Calculated properties

ordered Cd0.5Zn0.5S [P3m1]
functional: LDA
calculated smallest direct gap: 1.048 eV

brookite TiO2 [Pbca]
functional: PBEsol
calculated smallest direct gap: 2.292 eV
expt.: band gap 3.0 eV (brookite)

spinel ZnIn2O4
functional: HSE03
calculated smallest direct gap: 2.736 eV

InAl2P3 [P3m1], external pressure of 8 GPa
functional: GW (G0W0@PBE)
calculated smallest direct gap: 2.901 eV

ScYO3 [P6_3/mmc], external pressure of 9 GPa
functional: PBEsol
calculated smallest direct gap: 3.382 eV

WSe3 [P-421m]
functional: rev-vdW-DF2
remark: doubtful
calculated smallest direct gap: 0.494 eV

PbTiO2S [P4mm]
functional: HSE06
calculated smallest direct gap: 2.122 eV

B1 LiCl
functional: PBEsol
calculated smallest direct gap: 6.352 eV
expt.: band gap 9.4 eV

ordered Cd0.5Zn0.5Se [P3m1], (0001) biaxial strain, ε = +0.5%
functional: PBEsol
calculated smallest direct gap: 0.652 eV
expt.: unstrained Cd0.5Zn0.5Se (alloy, F-43m): band gap 2.1 eV (experimental value quoted from Adachi's 2009 compilation)

AlN, (10-10) biaxial strain, ε = -1%
functional: B3LYP
calculated smallest direct gap: 6.099 eV
expt.: unstrained AlN (adamantine, P63mc): band gap 6.2 eV (300 K)

ZnSiN2 [P3m1], (0001) biaxial strain, ε = +0.75%
functional: HSE06@PBE
calculated smallest direct gap: 2.164 eV

GeSc2Te4 [I-4m2]
functional: PBE
calculated smallest direct gap: 0.243 eV

Ba3Mg2ZnB3O9F3 [R3]
functional: HSE06@PBE
calculated smallest direct gap: 5.811 eV

AlBN2 [R3m], (0001) biaxial strain, ε = -1%
functional: HSE06@PBE
calculated smallest direct gap: 5.327 eV

orthorhombic tridymite (SiO2) [C222_1], +1.5% uniaxial strain parallel to [100]
functional: TPSS
calculated smallest direct gap: 5.807 eV
expt.: unstrained SiO2 (P42/mnm): optical gap 8.75 eV (single crystal, 290 K, optical absorption threshold)

CuHFCl [R3m]
functional: B3LYP
calculated smallest direct gap: 3.172 eV